compound; space group; system; theory; remark; result; observed
BaIr; R-3m; at 6 GPa; r²SCAN+SOC; -; "DOS within ~0.2 eV of EF 0.727 states/eV per atom; largest local spin magnetic moment μ_spin 0.006 Bohr magnetons"; -
GeMoSi3V; Cm; -; PET-OMat-S (machine-learned potential); -; "polycrystalline shear modulus in the Voigt-Reuss-Hill approximation 137.2 GPa; VRH-averaged elastic modulus E 325.3 GPa; maximum zone-centre vibrational frequency of the computational cell 383.4 cm⁻¹; enthalpy of mixing ΔH_mix from the C2/m end members VMoSi4 and VMoGe4 21.53 meV per atom; νH 0.185; polycrystalline longitudinal sound velocity 7.606 km s⁻¹"; -
BaBiCaSn; Pmmm; -; hybrid DFT (HSE06); -; volume 34 Å^3/atom; -
HfN2Zr2; Immm; -; r²SCAN+rVV10; -; heat of formation -1.7 eV/atom; -
HfO4Pt; I41md; -; hybrid DFT (HSE06); -; calculated direct band gap 2.803 eV; -
HgZn3S3Te; P3m1; -; BEEF-vdW; -; heat of formation -0.5 eV/atom; -
Ca2MgSe3; Immm; -; DFT (r2SCAN); -; harmonic average of the effective mass of holes over crystal directions 0.465 m_0; -
Ir5Re; Cmmm; +1.5% (001) biaxial strain; DFT (PBEsol); -; "DOS within ~0.2 eV of EF 0.789 states/eV per atom; strain energy 12.95 meV per atom; mean in-plane stress (negative in compression) 9.612 GPa"; -
Y4HfZrP6; Cmmm; -; DFT (PBEsol); doubtful: it relaxed to a cell whose proportions differ from the given one's by over 8%; "polycrystalline longitudinal sound velocity 6.120 km s⁻¹; speed of sound (shear waves, polycrystal) 3.636 km s⁻¹; Debye temperature from elastic constants 439.4 K"; -
B2Br5Cl; Pm; -; vdW-DF; -; incompressibility 7 GPa; -
InO7Ti2Tl; C2; -; DFT (PBEsol); -; "average high-frequency dielectric constant 5.023; long-wavelength index of refraction (isotropic average) 2.241"; -
D022 tantalum trialuminide; -; -; DFT (PBEsol); -; volume 16 Å^3/atom; volume 15.75 Å³/atom (293 K, diffraction)
I2Mg2Se; P-3m1; -; PET-OMAD-S+D3(BJ) (machine-learned potential); -; "elastic stiffness constant C44 18.07 GPa; νH 0.230"; -
Al3As3GaP; Pm; -; DFT (PBEsol); -; calculated VBM–CBM gap 1.2 eV; -
ZrW2O8 (zirconium tungstate); P-3m1; -; rVV10; doubtful: it relaxed to a cell whose proportions differ from the given one's by over 8%; effective mass of electrons 0.82 m_0; -
Co2Pb3Sn; Fmm2; -; PET-OMat-S (machine-learned potential); -; volume 21 Å^3/atom; -
AlBiF6; R-3; with the lattice vectors of BiGaF6; DFT (PBEsol); -; "lowest zone-centre optic mode frequency (negative when imaginary) 87.44 cm⁻¹; average high-frequency dielectric constant 2.392; long-wavelength index of refraction (isotropic average) 1.547; birefringence n∥ − n⊥ relative to the optic axis 0.018"; -
CdGa4P4Se; R3m; -; PET-OMat-S+D3(BJ) (machine-learned potential); -; heat of formation -0.4 eV/atom; -
Ag2F6Pt; R-3; -; DFT (r2SCAN); doubtful; effective mass of electrons 3.80 m_0; -
hexagonal molybdenum phosphide; -; +2% (11-20) biaxial strain; HISS; -; volume 14 Å^3/atom; unstrained MoP (P-6m2): volume 14.35 Å³/atom (diffraction)
L12 Ni3Sn; Pm-3m; uniaxial strain ∥ [001]: +1.6%; r²SCAN+SOC; -; volume 13 Å^3/atom; unstrained Ni3Sn (Pm-3m): volume 13.03 Å³/atom (diffraction)
Mg3O4Zn; Imm2; -; RS-DDH; -; calculated VBM–CBM gap 5.3 eV; -
Ti2SiGe; P2/m; -; DFT (PBEsol); -; "DOS within ~0.2 eV of EF 0.586 states/eV per atom; direction-averaged Drude plasma frequency 4.675 eV; ⟨ρλ⟩ (orientational average) 11.96 10⁻¹⁶ Ω m²"; -
Al2As3In2P; P3m1; +1.2% (10-10) biaxial strain; hybrid DFT (HSE06); -; calculated VBM–CBM gap 1.3 eV; -
LiNbO8Ta2; Cm; -; DFT (PBEsol); -; "speed of sound (shear waves, polycrystal) 2.867 km s⁻¹; Debye temperature from elastic constants 403.9 K"; -
NiPtAl2; P4/mmm; on the lattice of RuPtAl2; MACE-MPA-0 (machine-learned potential); -; lowest zone-centre optic mode frequency (negative when imaginary) 81.42 cm⁻¹; -
Cd6O8Ti; Fm-3m; -; LDA+U; doubtful: the gap is so narrow that the bands may be inverted; harmonic average of the effective mass of holes over crystal directions 0.802 m_0; -
BaLa2Au; P4mm; -; DFT (PBEsol); without LO-TO splitting; highest phonon wavenumber at q = 0 (without LO–TO splitting) 103 cm⁻¹; -
Ba2VSbO6; Fm-3m; -; SCAN; -; magnetic moment per atom 0.2 μB per atom; -
YZnPO; P4/nmm; -; GW (G₀W₀@HSE06); -; calculated VBM–CBM gap 2.2 eV; -
LaLuPS; R3m; -; hybrid DFT (HSE06); -; "DOS within ~0.2 eV of EF 0.292 states/eV per atom; average Fermi velocity 7.627 10⁵ m/s"; -
GaInS2Se; Cm; -; MACE-MPA-0 (machine-learned potential); without LO-TO splitting; highest phonon wavenumber at q = 0 (without LO–TO splitting) 308 cm⁻¹; -